DFT (r2SCAN) run on C11b molybdenum digermanide, uniaxially strained by -0.8% along [001] finished: mean transverse normal strain = 0.151 %
DFT (r2SCAN) run on Mg₂GeS₄ (space group No. 227) finished: calculated density = 3.028 g/cm³, average nearest-neighbor distance ⟨dNN⟩ = 2.342 Å, lattice constant a = 10.30 Å, average distance from the S site to its first coordination shell = 2.254 Å
mBEEF run on Pd₂Cu₂Co (space group No. 156), at a pressure of 16 GPa finished: average DOS within approximately ±0.2 eV of the Fermi level = 0.636 states/eV per atom, spin polarisation near the Fermi level = -62.29 %, largest local magnetic moment (spin contribution) = 2.042 μB
vdW-DF-cx run on La2PdCuZn4 (space group Amm2) (remark: doubtful: it includes the strain energy of another functional's geometry) finished: E_form = -0.43 eV/atom
hybrid DFT (HSE06) run on B₄PAsSb₂ (space group No. 25) finished: mean atomic volume = 15.1 Å^3/atom
hybrid DFT (HSE06) run on A15 AuNb₃, +1% biaxial (110) strain at constant perpendicular cell length finished: calculated bandgap = 0.00 eV [experiment: unstrained AuNb3 (Pm-3n): band gap 0 eV (a metal, no gap)]
PET-MAD-S 1.6 (machine-learned potential) run on SnAuMg₂ (space group No. 123) finished: mean atomic volume = 20.3 Å^3/atom
SevenNet-0 (machine-learned potential) run on Ga₃InNAs₃ (space group No. 6) (remark: without LO-TO splitting) finished: highest optical phonon frequency at Γ = 420 cm-1
AFQMC run on sodium nitrite (space group No. 44) finished: cohesive energy = 3.777 eV/atom
DFT-LDA run on ScYRb₂SeS₃ (space group No. 6) finished: E_form = -1.89 eV/atom
GW (G0W0 from r2SCAN) run on Ag2HgCl2Br2 (space group C2), +1.12% shear strain between [001] and [010] finished: calculated direct band gap = 2.954 eV
HSE06+BSE run on VSr₃PO₈ (space group No. 160) finished: binding energy of the lowest zero-momentum exciton = 2.066 eV, energy of the lowest optically active exciton = 4.142 eV, refractive index at 589 nm including excitonic effects = 1.883
hybrid DFT (HSE06) run on AlAuZr₄N₂ (space group No. 187) finished: mean atomic volume = 16.3 Å^3/atom
RPA@r2SCAN run on RhMgKH₆ (space group No. 216) finished: E_form = -0.21 eV/atom
DFT (PBEsol) run on BiSr₂SbO₆ (space group No. 148) finished: bulk elastic modulus = 125 GPa
HSE06+D3(BJ) run on Si₅GeP₆ (space group No. 8) finished: calculated bandgap = 0.54 eV